First-principles data

| formula | symmetry | system | measured | theory | remark | result |
|---|---|---|---|---|---|---|
| TaNbCN | Pmn2_1 | - | - | PBEsol | doubtful: it includes the strain energy of another functional's geometry | relative energy vs. the Cm ordering with 75% heteroatomic pairs -0.102 meV per atom |
| CdSnF6 | R-3 | +4.5% biaxial strain in (0001), no Poisson relaxation | - | PBE | without LO-TO splitting | highest Γ-point phonon frequency 573 cm-1 |
| YAlO3 | Imma | -1% biaxial strain in the (001) plane | unstrained YAlO3 (P63/mmc): volume 12.34 Å³/atom (diffraction) | MACE-MPA-0 (machine-learned potential) | - | average volume per atom 10.3 A^3/atom |
| PtSnTa2Se8 | P3m1 | - | - | r²SCAN | - | near-Fermi-level density of states (DOS, window half-width ≈ 0.4 eV) 0.306 states/eV per atom |
| ordered PbS0.25Se0.75 | Imma | - | - | PBEsol | - | E_form -0.53 eV/atom |
| YNi4Al | P-6m2 | (10-10)-plane biaxial strain: -1% | - | PBE | - | near-Fermi-level density of states (DOS, window half-width ≈ 0.2 eV) 0.671 states/eV per atom; E(ε) − E(0) 2.321 meV per atom; average in-plane stress (tensile positive) -2.571 GPa |
| γ-iron | - | - | bulk modulus 127 GPa (fcc, zero-pressure value from linear pressure fit, synchrotron X-ray diffraction) | PBE | not the ground state | compression modulus 212 GPa |
| ordered Ba0.5Sr0.5ZrO3 | P4/mmm | +4.5% shear, axes [100] and [001] | - | PBE | doubtful | harmonic mean of the directional hole effective masses 1.230 m_e |